Calculated properties

We ran r2SCAN+SOC on monoclinic ordered Pd5Zn0.5Cd0.5 (space group C2/m) and found that its DOS near E_F (about ±0.4 eV) is 1.092 states/eV per atom.
We ran HSE12 on epsilon-FeSi (remark: doubtful: the k-points may have missed a band edge, or a crossing of bands) and found that its calculated minimum direct energy gap is 2.012 eV. In experiments on it, the smallest direct gap is 0.07 eV (cubic FeSi (B20), single crystal, 7 K, spectroscopic ellipsometry).
When orthorhombic Ga3AlPBi3 (space group Amm2) is calculated with HISS, the volume per atom is 28.3 Å3/atom.
When trigonal NiCu2 (space group P-3m1) is calculated with DFT (LDA), the DOS near E_F (about ±0.2 eV) is 0.598 states/eV per atom and the ⟨v_F⟩ is 4.713 10⁵ m/s.
When cubic Sr (space group Im-3m) is calculated with DFT (LDA), the volume per atom is 47.6 Å3/atom. When Sr (Fm-3m) is measured, the volume is 56.32 Å³/atom (diffraction).
When orthorhombic Sr2Pt2Sn (space group Immm) is calculated with PET-OMat-S (machine-learned potential), the incompressibility is 63 GPa.
We ran AM05 on tetragonal Na2YbCl4 (space group I4/mmm) and found that its electron band mass is 0.47 m_0.
When trigonal Ba3S2Te (space group P-3m1) is calculated with DFT-r2SCAN, the electron band mass is 0.43 m_0.
When rhombohedral TiSi5C6 (space group R3) is calculated with DFT-r2SCAN, the volume per atom is 10.8 Å3/atom.
We ran DFT-PBEsol on monoclinic Ca4Pd4ZnAg (space group C2/m) and found that its incompressibility is 72 GPa.
We ran DFT-PBEsol on monoclinic CsRb2Ir3Te6 (space group Cm) (remark: doubtful) and found that its average electronic part of the relative permittivity is 12.84 and its orientationally averaged refractive index in the long-wavelength limit is 3.583.
We ran DFT-r2SCAN on orthorhombic Fr2NaGaCl3F3 (space group Fmm2) and found that its mean shortest distance from Cl to any other atom is 2.438 Å.
When hexagonal ZrNiAgAl (space group P-6m2) is calculated with SevenNet-0 (machine-learned potential), the volume per atom is 16.8 Å3/atom.
We ran DFT-PBEsol on ZnCdGa4O8 (space group C2/m) (+1.2% shear strain between [001] and [010]) (remark: without LO-TO splitting) and found that its maximum zone-center phonon frequency (no LO-TO splitting) is 676 1/cm.
When cubic Ta6AlSn (space group Pm-3) (fixed Ta6AlGe cell) is calculated with BEEF-vdW, the DOS near E_F (about ±0.2 eV) is 1.304 states/eV per atom.
We ran DFT-HSE06 on orthorhombic Rb2PdOSe (space group Imm2) (sheared by +3.6% between the [010] and [001] axes) and found that its mean nearest-neighbor separation is 2.488 Å, its minimum first-shell distance around Pd is 2.169 Å and its d_max from Pd to its first coordination shell is 2.403 Å.
We ran SevenNet-0 (machine-learned potential) on triclinic SrZrPbO5 (space group P-1) and found that its E_f is -2.32 eV/atom.
When tetragonal NbTiC2 (space group P4/mmm) is calculated with DFT-HSE06, the volume per atom is 10.5 Å3/atom.
When monoclinic In4Al2NSbAs4 (space group Pm) (+0.5% uniaxial strain parallel to [100]) is calculated with PBE0-1/3, the elastic strain energy is 0.186 meV/atom and the uniaxial stress σ (positive in tension) is 0.464 GPa.
When tetragonal VAu4 (space group I4/mmm) (+3% equibiaxial strain in (001), other strain components zero) is calculated with MACE-MPA-0 (machine-learned potential), the lowest optical-branch frequency at the BZ center (negative for an imaginary mode) is 33.61 1/cm.
When trigonal NbW3RuC5 (space group P3m1) is calculated with DFT-PBEsol, the bulk resistivity at room temperature is 39.9 uOhm cm.
We ran HSE12s on monoclinic Pb2Ge3C (space group Cm) (fixed Sn2Ge3C cell) and found that its DOS near E_F (about ±0.2 eV) is 0.054 states/eV per atom.
When BaVBiO6 (space group P312) is calculated with DFT-PBEsol, the volume per atom is 15.5 Å3/atom.
We ran DFT-r2SCAN on CaGa2Sb2O7 (space group R32) and found that its static dielectric constant κ is 14.8.
We ran DFT-HSE06 on hexagonal Hf2ZnC (space group P6_3/mmc) and found that its volume per atom is 16.6 Å3/atom.
When rhombohedral ordered Si0.3Ge0.7 (space group R3m) (-2% (0001) biaxial strain) is calculated with r2SCAN+SOC, the elastic strain energy is 11.31 meV/atom and the mean biaxial stress (tension positive) is -4.281 GPa.
We ran DFT-HSE06 on orthorhombic ordered Hf0.75Ti0.25N (space group Pmm2) and found that its calculated bandgap is 0.00 eV.
When monoclinic MgZn5S4Te2 (space group Cm) is calculated with DFT-r2SCAN, the lowest optical-branch frequency at the BZ center (negative for an imaginary mode) is 46.12 1/cm.
When orthorhombic ordered Ga0.25In0.75As (space group Pmn2_1) is calculated with DFT-r2SCAN, the calculated bandgap is 0.28 eV. Experimentally, Ga0.25In0.75As (alloy, F-43m) has a band gap of 0.57 eV (12 K, band-to-band photoluminescence peak).
When orthorhombic ZrSnS2Se2 (space group Imm2) is calculated with MS0, the electron band mass is 0.20 m_0.
When orthorhombic La2Pd2ZnHgGa4 (space group C222) is calculated with PET-OMat-S (machine-learned potential), the E_f is -0.62 eV/atom.
We ran MACE-MPA-0 (machine-learned potential) on Pt2AgS3 (space group P-3m1) and found that its E_f is -0.32 eV/atom.